At the r2SCAN level, zincblende AlP shows an a-axis length of 5.479 angstrom, a ρ of 2.341 g cm⁻³, an avg. NN distance rNN of 2.372 angstrom and a P–neighbour distance averaged over the 4 closest atoms of 2.372 angstrom. Experiment gives AlP (F-43m) a = 5.463 Å and a density of 2.4 g/cm³ (cubic, 300 K).
At the PBEsol level, the (11-20) trigonal CuYS2 surface [P3m1] (film 3.9 angstroms in thickness) shows a conduction band minimum below the vacuum level of 2.97 eV.
At the r2SCAN level, the (100) tetragonal FeScC2 surface [P4/nmm] (film 5.0 angstroms in thickness) shows an E_vac − EF of 3.79 eV.
According to PBEsol, the point defect Pt_Ge in D03 Fe3Ge (1 in every 8 substituted) has a N(E) within ~0.4 eV of EF of 0.926 states/eV per atom, a spin polarisation of the electronic states near the Fermi level of -12.40 % and a max. atomic spin moment ms of 2.546 μ_B.
According to GAM, an atomically thin sheet of trigonal Al2Mg2Se3Te2 [P-3m1] (number of layers: 1) has an electron band mass of 0.27 m_e.
According to vdW-DF2, the (110) surface of CoPdNi2 [P4/mmm] (7.3 Å film) (remark: doubtful: it includes the strain energy of another functional's geometry) has a surface energy per unit area of 1.38 J/m^2.
At the r2SCAN level, tetragonal MnGe4Se5 [I4] (remark: doubtful) shows an electron band mass of 0.16 m_e.
At the LDA level, tetragonal Al4Nb2La [I4/mmm] shows a N(E) within ~0.2 eV of EF of 0.845 states/eV per atom.